Simulation summary

Compound & Space group & observed & Theory & Remark & Result \\
\hline
In$_{6}$PSb$_{4}$As & C2 & - & PBEsol & - & formation energy per atom -0.10 eV atom⁻¹ \\
Zr$_{2}$HfN$_{4}$ & Cm & - & r2SCAN & - & formation energy per atom -1.82 eV atom⁻¹ \\
RuScK$_{2}$O$_{6}$ & Amm2 & - & PBEsol & doubtful: the run may have ended in a false, metastable or unconverged electronic or spin state & net spin moment 0.07 μB/atom \\
monoclinic Ga2S3 & Cc & formation enthalpy -1.07 eV/atom (298 K, thermochemical tables) & WC & - & formation energy per atom -0.67 eV atom⁻¹ \\